| crystal | symmetry | case | functional | remark | result | measured |
|---|---|---|---|---|---|---|
| Sr2Lu2O5 | Pbam | - | r²SCAN | - | formation energy per atom -3.4 eV/atom | - |
| MnPd8 | I4/mmm | - | r²SCAN | - | magnetic moment per atom 0.7 μ_B/atom | - |
| (1 0 0) zinc blende MnTe surface | - | - | r2SCAN+rVV10 | may be polar | surface energy 1.5 J m⁻² | - |
| ScTi2N2 | Immm | - | r²SCAN | - | formation energy per atom -1.7 eV/atom | - |
| MgCr3Te6 | P-31m | - | r2SCAN with spin-orbit coupling, self-consistent | - | magnetic anisotropy energy density K calculated self-consistently with r²SCAN 2.68 MJ/m³; magnetocrystalline anisotropy energy (MAE) per magnetic atom from self-consistent r²SCAN calculations 1.422 meV | - |
| Mg2AlCr2F15 | P1 | - | r2SCAN+U | - | mean atomic volume 13 A^3/atom | - |
| (1 1 2) CaMnFeNbN4 surface | P-421m | - | r²SCAN | - | surface energy 1.6 J m⁻² | - |
| Cu3InO6 | Cmmm | - | DFT (HSE06) | - | HSE06 band gap before the G0W0 quasiparticle correction 1.84 eV | - |
| Sr9LaNi5O20 | I4 | - | r²SCAN | - | density 5.76 g/cm3; E_compound − E_competing phases 27 meV per atom; cohesive energy of the solid 5.16 eV/atom; N(EF) 0.24 per eV per atom | - |
| Zn5CoMo6O24 | P-4m2 | - | r2SCAN+U | the magnetic order is undecided | magnetic moment per atom 0.1 μ_B/atom | - |
| Zr2SBr2 | P63/mmc | - | r2SCAN+D4 | - | magnetic moment per atom 0.0 μ_B/atom | - |
| Nb2V10Au3Hg | Fmm2 | - | r²SCAN | - | formation energy per atom -0.1 eV/atom | - |
| sellaite (MgF2) | - | (1 1 0) facet | r²SCAN | - | surface energy 0.8 J m⁻² | - |
| Ag2HfSiO5 | P21/c | - | r2SCAN+rVV10 | - | mean atomic volume 13 A^3/atom | - |
| FeTcF7 | C2221 | - | r2SCAN+U+rVV10 | - | formation energy per atom -2.5 eV/atom | - |
| ZnFe2GeN4 | I212121 | - | r²SCAN | - | magnetic moment per atom 0.0 μ_B/atom | - |
| ZrMo3N | P4/mmm | - | r²SCAN | - | magnetic moment per atom 0.0 μ_B/atom | - |
| Ni2NbSn | Fm-3m | - | r²SCAN | - | mean atomic volume 15 A^3/atom | volume 14.74 Å³/atom (diffraction) |
| CrTiF8 | P21 | - | r2SCAN+U+rVV10 | - | theoretical E_gap 1.3 eV | - |
| BaGeO2(SO4) | P21 | - | r2SCAN+rVV10 | - | theoretical E_gap 3.8 eV | - |
| AgNbF6 | Fm-3m | - | r²SCAN | - | magnetic moment per atom 0.0 μ_B/atom | - |
| cubic VN | - | - | r²SCAN | - | formation energy per atom -1.2 eV/atom | formation enthalpy -218 kJ/mol (face centred cubic) |
| ZrCu3 | P21/c | spin polarization neglected | r²SCAN | - | mean atomic volume 14 A^3/atom | - |
| (0 0 1) Mn2ZnGa surface | I4/mmm | - | r²SCAN | - | surface energy 1.7 J m⁻² | - |